Within rev-vdW-DF2, CO₂ phase III is found to have an atomic volume of 14.2 Å^3/atom. As measured, CO2 (Pa-3) has a volume of 14.82 Å³/atom (150 K, diffraction).
rhombohedral cadmium mercury zinc telluride (CdHg₂ZnTe₄) (R3m, no. 160) was studied in PBEsol, where its atomic volume equals 32.8 Å^3/atom.